DFT results

Formula	Space group	System	Functional	Remark	Result	lab value
RaCoO2	Cmcm	-	r²SCAN	the magnetic order is undecided	maximum local moment m_max 0.90 Bohr magnetons; magnetisation μ0M 0.00 T; FM stabilisation energy against the most favourable competing order -1 meV per magnetic atom	-
ordered Cd0.5Zn0.5Te	I-42d	-	r2SCAN+rVV10	-	theoretical electronic band gap 1.41 eV	-
Zr4PSe5	C2/m	-	r2SCAN+rVV10	-	volume per atom 23.1 A^3/atom	-
Ti7MoS24	Cm	-	r2SCAN+rVV10	-	formation energy per atom -1.09 eV atom⁻¹	-
Ni5Sn	C2/m	-	r²SCAN	the magnetic order is undecided	maximum local moment m_max 0.50 Bohr magnetons; magnetisation μ0M 0.28 T; magnitude of the spin polarization at the Fermi level 61 %; FM stabilisation energy against the most favourable competing order 3 meV per magnetic atom	-
ZnBe2S3	Cc	-	a hybrid's calculation of manganese's light (HSE06 ΔSCF on r2SCAN+U's structure, scaled to measurement)	-	Mn²⁺ emission energy 2.015 eV	-
AgGe15Te8Se8	P1	-	r²SCAN	-	shear modulus G 18 GPa; Young modulus 44 GPa	-
Y2CdGe2	P4/mbm	-	r²SCAN	-	mean E_vac for a set of vacancies 1.58 eV	-
Na2Fe(SO4)F3	P21/m	-	r2SCAN+U	-	theoretical smallest valence-to-conduction band separation at the same k-point 2.70 eV	-
(110) ordered VW0.5Mo0.5 surface	Fm-3m	-	r²SCAN	-	E_ads(S) from r2SCAN -3.40 eV; r²SCAN adsorption energy difference ΔE_H* − ΔE_S* 2.39 eV	-
(10-1) Pb15Tm8CdSb8O48 surface	P1	-	r²SCAN	-	surface formation energy 0.82 J m-2	-
Ca2LaSi4	Immm	-	r²SCAN	-	r2SCAN full-QHA average linear CTE at 300 K 14.0 ppm/K; proportion of the positive part of the thermal expansion coefficient α at 300 K cancelled by phonons with Grüneisen parameter γ < 0, from the r2SCAN functional 0.00 %	-
(111) VAu7 surface	Fm-3m	-	r2SCAN+rVV10	-	surface formation energy 1.27 J m-2	-
(110) TiWCu surface	P4/nmm	-	r²SCAN	-	surface formation energy 2.47 J m-2	-
Hg6Cd30BO36	Cm	nonmagnetic calculation	r²SCAN	-	volume per atom 13.4 A^3/atom	-
Mo2BC	Cmcm	(111) surface	PBEsol	-	vacuum work function 4.59 eV	-
zinc-blende CdTe	F-43m	-	rev-vdW-DF2	-	calculated density 5.66 g/cm^3; signed distance to the hull of all other phases (positive above) -238 meV atom⁻¹	density = 5.85 g/cm³ (cubic)
GaTe	I4/mcm	-	r2SCAN+rVV10	-	formation energy per atom -0.23 eV atom⁻¹	GaTe (C2/m): formation enthalpy = -78 kJ/mol (298 K, calorimetry)
V2GeC	P63/mmc	(10-10) surface	r²SCAN	-	vacuum work function 4.05 eV	-
(10-17) Mo2O3 surface	R-3c	-	r²SCAN	-	vacuum work function 4.85 eV	-
wurtzite-kesterite Cu2ZnSiS4	-	-	an optimally tuned hybrid with spin-orbit coupling	-	theoretical electronic band gap 3.34 eV	Cu2ZnSiS4 (orthorhombic, wurtzite-derived, Pmn21): band gap = 3.04 eV
(11-20) LiNbO3-type MnTiO3 surface	-	-	r2SCAN+U+rVV10	-	E_vac − E_CBM (semilocal DFT) 3.34 eV; ionization energy (IE) calculated with a semilocal XC functional 5.67 eV	-
LaGeBO5 stillwellite	P31	-	r2SCAN+rVV10	-	compression modulus 145 GPa	-
AlTaO3	C2/m	-	HSE06	-	total magnetic moment per atom 0.00 μB per atom	-
CaLaAuSi3	P6/mmm	-	r²SCAN	-	shear modulus G 56 GPa; Young modulus 138 GPa	-
Hf2IrN2	I4/mmm	-	r²SCAN	the magnetic order is undecided	maximum local moment m_max 0.06 Bohr magnetons; magnetisation μ0M 0.02 T; magnitude of the spin polarization at the Fermi level 11 %; FM stabilisation energy against the most favourable competing order 0.0 meV per magnetic atom	-
HfTiO4	P-1	temperature: 300, carriers: electrons, doping: 19	r²SCAN	-	AMSET n-type PF_best/PF_worst at 300 K and the optimal doping for the best axis 1.8; peak n-type ZT at 300 K with an assumed lattice thermal conductivity 0.32; electron deformation potential 1.2 eV; AMSET input high-frequency relative permittivity 5.3; zero-frequency dielectric constant ε(0) given to AMSET 24.3; effective polar-mode energy Epo 75 meV	-
BiZr2O2	I4/mmm	-	r²SCAN	-	formation energy per atom -2.38 eV atom⁻¹	-
Sr3(BO3)2	R-3c	-	DD-r2SCANH with spin-orbit coupling	-	DD-r²SCANH Eg(min. direct) − Eg(fundamental) 0.03 eV	-
HgAs2	P-3m1	-	r2SCAN+rVV10	-	Wulff shape elongation 1; flatness of the Wulff polyhedron 2.06; percentage of total facet area from the dominant form in the equilibrium morphology 40 %; Wulff-averaged surface energy 0.32 J m-2; formation energy of a 5-nanometer particle 0.113 eV atom⁻¹	-
wurtzite GaAs	P63mc	(10-10) surface	the study of adsorption in HSE06+D4 (starting from r2SCAN's structures)	-	H* adsorption energy ΔE_ads (hybrid DFT, HSE06+D4) 0.58 eV	-
alpha-Ni2SiO4	-	-	r²SCAN	-	calculated density 4.95 g/cm^3; signed distance to the hull of all other phases (positive above) 6 meV atom⁻¹; cohesive energy per atom 5.58 eV atom⁻¹	density = 4.917 g/cm³ (olivine, 298 K, X-ray diffraction)